Formula	Space group	Case	Functional	V/N [Å³/atom]	measured
2H delafossite copper(I) gallium oxide	-	-	CHGNet 0.3.0 (machine-learned potential)	11.4	CuGaO2 (R-3m): volume 11.32 Å³/atom (diffraction)
trigonal GeGa4Te7	P-3m1	-	rev-vdW-DF2	26.9	-
trigonal Cd2AsCl	P3m1	biaxially strained by +2.4% in the (0001) plane	DFT (PBE)	31.5	-
GaVC2	P3m1	-1% biaxial strain in the (0001) plane	DFT (PBE)	12.4	-
Sn2Ge3SSe4	Cm	+1% biaxial strain in the (001) plane	r2SCAN meta-GGA	25.3	-
orthorhombic ordered Si0.5Ge0.5	Pmna	-	DFT (PBEsol)	21.4	-
orthorhombic Ba2SrTi3O9	Cmmm	under an applied pressure of 5 GPa	rigid-ion Morse (force field)	12.2	-
monoclinic Zr3NiSi4	Pm	-	DFT (PBEsol)	16.2	-
CsCl-type PdAl	-	-	rSCAN	14.2	-
cubic iron trichloride	Pm-3m	under an applied pressure of 6 GPa	SevenNet-0 (machine-learned potential)	20.7	FeCl3 (R-3) at ambient pressure: volume 23.12 Å³/atom (diffraction)
trigonal GaAl2BP4	P3m1	-	PET-MAD-S 1.6 (machine-learned potential)	18.3	-
β-zinc diphosphide	-	-	DFT (PBE)	20.2	ZnP2 (P41212): volume 19.99 Å³/atom (diffraction)